## Cd3O4Zn [#215]
r²SCAN results
ΔEf: -1.26 eV atom⁻¹

## CdO3Zn2 [#71]
SCAN+rVV10 results
ΔEf: -1.43 eV atom⁻¹

## Co9MoV2 [#164]
LDA results
remark: doubtful: it includes the strain energy of another functional's geometry
ΔEf: -0.12 eV atom⁻¹

## AgInSc2 [#47]
MS2 results
ΔEf: -0.44 eV atom⁻¹

## IrLiPSc [#216]
r²SCAN results
ΔEf: -0.86 eV atom⁻¹

## Mg6Hf2ZrIn3 [C2/m]
SevenNet-0 (machine-learned potential) results
ΔEf: -0.06 eV atom⁻¹

## CuGa2Pd3 [#123]
HSE06 results
ΔEf: -0.65 eV atom⁻¹

## Cd3Mg2S3Se2 [#160]
r²SCAN results
ΔEf: -1.11 eV atom⁻¹

## InNb3 [#65]
HSE06 results
remark: doubtful: it includes the strain energy of another functional's geometry
ΔEf: -0.02 eV atom⁻¹

## Hg3Te2F2 [I213]
r²SCAN results
ΔEf: -0.81 eV atom⁻¹

## AlPtSr2 [#160]
optB88-vdW results
ΔEf: -0.72 eV atom⁻¹

## BO2SY [#36]
r²SCAN results
ΔEf: -2.79 eV atom⁻¹

## Y2Hf2GeSi [P4mm]
SCAN results
ΔEf: -0.71 eV atom⁻¹

## AlHf2N MAX phase [#194]
LDA results
ΔEf: -1.33 eV atom⁻¹

## HfO8Si2Sn [#10]
PBEsol results
ΔEf: -2.55 eV atom⁻¹

## Al4AsIn2PSb4 [#8]
optB88-vdW results
remark: doubtful: it includes the strain energy of another functional's geometry
ΔEf: -0.21 eV atom⁻¹

## CaY2InO [P4/mmm]
PBEsol results
ΔEf: -1.52 eV atom⁻¹

## IrGe [P213]
HSE06 results
ΔEf: -0.29 eV atom⁻¹
expt.: IrGe (Pnma): formation enthalpy = -66.21 kJ/mol (direct synthesis calorimetry)

## B2PSb [#26]
r²SCAN results
ΔEf: 0.02 eV atom⁻¹

## InGaAlSb3 [Cm]
r²SCAN+SOC results
remark: doubtful: it includes the strain energy of another functional's geometry
ΔEf: -0.24 eV atom⁻¹

## In2Ga2S5Se [C2]
PBEsol+D3(BJ) results
remark: doubtful: it includes the strain energy of another functional's geometry
ΔEf: -0.69 eV atom⁻¹

## InMgSnZn [#156]
optB86b-vdW results
ΔEf: 0.02 eV atom⁻¹

## Hf4Pd [I4/mmm]
PET-MAD-S 1.6 (machine-learned potential) results
ΔEf: -0.26 eV atom⁻¹

## Mo3Ta2 [#139]
LDA results
remark: doubtful: it includes the strain energy of another functional's geometry
ΔEf: -0.17 eV atom⁻¹

## BaCu2P4 [#139]
HSE06 results
ΔEf: -0.49 eV atom⁻¹

## F6PbPd [#166]
PET-MAD-S 1.6 (machine-learned potential) results
ΔEf: -1.94 eV atom⁻¹

## Al3GaN2Sb2 [#35]
PBEsol results
ΔEf: -0.33 eV atom⁻¹

## Mg2NiSi [#194]
LDA results
ΔEf: -0.34 eV atom⁻¹

## Al7As4Sb3 [#160]
SevenNet-0 (machine-learned potential) results
ΔEf: -0.34 eV atom⁻¹

## TaVIr2 [I-4m2]
PET-OMat-S (machine-learned potential) results
ΔEf: -0.48 eV atom⁻¹

## Ti3Ru [Immm]
MACE-MPA-0 (machine-learned potential) results
ΔEf: -0.42 eV atom⁻¹

## PbNbNO2 [I4cm]
r²SCAN results
ΔEf: -1.68 eV atom⁻¹